{"compound": "triclinic Al₂SSeTe", "space_group": "P1", "system": "P1 site ordering, fraction of unlike pairs = 52%", "method": "PBEsol", "remark": "doubtful: it relaxed to a cell whose proportions differ from the given one's by over 8%", "calculated band gap [eV]": 1.49}
{"compound": "rock-salt GaTe", "space_group": "Fm-3m", "method": "HSE06", "calculated band gap [eV]": 0.00, "lab value": "GaTe (monoclinic layered, C2/m): band gap = 1.66 eV (photoluminescence)"}
{"compound": "triclinic C₁₂H₁₁Cl₃CoN₆", "space_group": "P1̄", "system": "under an applied pressure of 2 GPa", "method": "SCAN0", "calculated band gap [eV]": 4.66}
{"compound": "SrPbSi", "space_group": "Pnma", "method": "PBEsol", "calculated band gap [eV]": 0.00}